{"formula": "BaPtAl₃", "sg": "I4mm", "xc": "MACE-MPA-0 (machine-learned potential)", "formation energy [eV per atom]": -0.61}
{"formula": "Sn3Pb5", "sg": "P-43m", "xc": "PBEsol+D3(BJ)", "remark": "doubtful: it includes the strain energy of another functional's geometry", "formation energy [eV per atom]": 0.30}
{"formula": "Cd2SiGePAs3", "sg": "P1", "case": "on the lattice of Zn2SiGePAs3", "xc": "DFT (r2SCAN)", "computed band gap [eV]": 1.42}
{"formula": "CaTlInBr3Cl", "sg": "Cm", "xc": "DFT (PBEsol)", "electron effective mass [electron masses]": 0.56}
{"formula": "Ta₃Nb₂N₅", "sg": "P-6m2", "xc": "SevenNet-0 (machine-learned potential)", "bulk modulus [GPa]": 333}
{"formula": "TaNbAsP", "sg": "Pc", "case": "+1.5% biaxial strain in the (010) plane", "xc": "DFT (r2SCAN)", "energy relative to the unstrained cell [meV/atom]": 9.632, "mean in-plane stress, positive in tension [GPa]": 5.976}
{"formula": "SrOsRuO₆", "sg": "P312", "xc": "DFT (r2SCAN)", "remark": "doubtful", "formation energy [eV per atom]": -1.62}
{"formula": "In₃Se₂", "sg": "C2/m", "xc": "r2SCAN+SOC", "volume [Å³ per atom]": 27.0}
{"formula": "Ba₂IrO₄", "sg": "I4/mmm", "case": "+0.5% biaxial strain in the (110) plane", "xc": "hybrid DFT (HSE06)", "lowest optical phonon at the zone centre (negative if imaginary) [cm⁻¹]": 92.01}
{"formula": "Zr₃N₂", "sg": "R-3m", "xc": "revTPSS", "computed band gap [eV]": 0.00}
{"formula": "full-Heusler MgPd₂Sb", "xc": "r2SCAN-L", "volume [Å³ per atom]": 17.4}
{"formula": "WPt₅", "sg": "P2/m", "xc": "EAM (force field)", "volume [Å³ per atom]": 15.5}
{"formula": "wurtsalt ZnZrN₂", "xc": "PET-OMAD-S (machine-learned potential)", "formation energy [eV per atom]": -1.06}
{"formula": "RbCl₃", "sg": "R-3m", "xc": "DFT (PBEsol)", "computed band gap [eV]": 2.58}
{"formula": "3R-WS2", "sg": "R3m", "case": "+4.5% shear strain between [1-100] and [11-20]", "xc": "GFN1-xTB (tight binding)", "remark": "without LO-TO splitting", "highest zone-center phonon [cm⁻¹]": 445, "observed": "unstrained WS2 (P63/mmc): highest zone-centre phonon = 438.3 cm⁻¹ (powder, 300 K, infrared reflectance)"}
{"formula": "Ti₂IClBr₄", "sg": "Pm", "xc": "rVV10", "lowest optical phonon at the zone centre (negative if imaginary) [cm⁻¹]": 45.75}
{"formula": "FrNiH", "sg": "Cmcm", "xc": "BEEF-vdW", "volume [Å³ per atom]": 26.4}
{"formula": "BaNb2O6", "sg": "C2/m", "case": "-2.4% uniaxial strain along [001]", "xc": "hybrid DFT (HSE06)", "lattice constant a [Å]": 9.980, "lattice constant b [Å]": 3.912, "lattice constant c [Å]": 7.657, "density [g/cm³]": 5.023, "mean distance to the nearest neighbour [Å]": 1.940, "shortest distance from O to its first shell of neighbours [Å]": 1.792, "observed": "unstrained BaNb2O6 (phase not stated): density = 5.44 g/cm³"}
{"formula": "MgYAu₂Hg₂", "sg": "P-3m1", "case": "on the lattice of MgYAu2Zn2", "xc": "DFT (r2SCAN)", "computed band gap [eV]": 0.00}
{"formula": "Co₃Al₂Si", "sg": "P4/mmm", "xc": "BEEF-vdW", "formation energy [eV per atom]": -0.57}
{"formula": "MgAgCl₃", "sg": "P-31m", "case": "+2.4% biaxial strain in the (11-20) plane", "xc": "optB88-vdW", "computed band gap [eV]": 3.04}
{"formula": "L12 MnNi₃", "sg": "Pm-3m", "case": "-1.6% biaxial strain in the (001) plane", "xc": "PBEsol+DMFT", "largest lasting moment of a d shell in the paramagnet [μB]": 3.393, "largest instantaneous moment of a d shell [μB]": 3.584}
{"formula": "PdAu₂In", "sg": "F-43m", "xc": "DFT (PBEsol)", "volume [Å³ per atom]": 17.1}
{"formula": "YInSbAsO₈", "sg": "I-4m2", "xc": "DFT (PBEsol)", "lowest optical phonon at the zone centre (negative if imaginary) [cm⁻¹]": 50.94, "mean electronic relative permittivity": 4.221, "long-wavelength refractive index (mean over directions)": 2.054, "birefringence (extraordinary less ordinary index)": 0.167}
{"formula": "LaAuGaAl2", "sg": "Imm2", "xc": "DFT-LDA", "remark": "doubtful: it includes the strain energy of another functional's geometry", "formation energy [eV per atom]": -0.68}
{"formula": "In₂PAs", "sg": "P3m1", "case": "+1.2% biaxial strain in the (0001) plane", "xc": "OFR2", "volume [Å³ per atom]": 27.2}
{"formula": "Al4N3P", "sg": "Pm", "xc": "DFT (r2SCAN)", "hole mass (harmonic mean over directions) [m_e]": 0.395}
{"formula": "NbV₂Al₃", "sg": "C2/m", "xc": "HISS", "computed band gap [eV]": 0.00}
{"formula": "TaNbAs₄", "sg": "Cm", "case": "+1.5% uniaxial strain along [001]", "xc": "MACE-MPA-0 (machine-learned potential)", "lowest optical phonon at the zone centre (negative if imaginary) [cm⁻¹]": 116.3}
{"formula": "Sr₂AlO₃H", "sg": "I4mm", "case": "+3% biaxial strain in the (110) plane", "xc": "AM05", "mean electronic relative permittivity": 3.812, "long-wavelength refractive index (mean over directions)": 1.952}
{"formula": "CaZn₃Al", "sg": "I4mm", "case": "at 2 GPa", "xc": "TASK", "density of states within about 0.2 eV of the Fermi level [states/eV per atom]": 0.348}
{"formula": "Ti₃WAl₂", "sg": "P-3m1", "xc": "DFT (PBEsol)", "formation energy [eV per atom]": -0.35}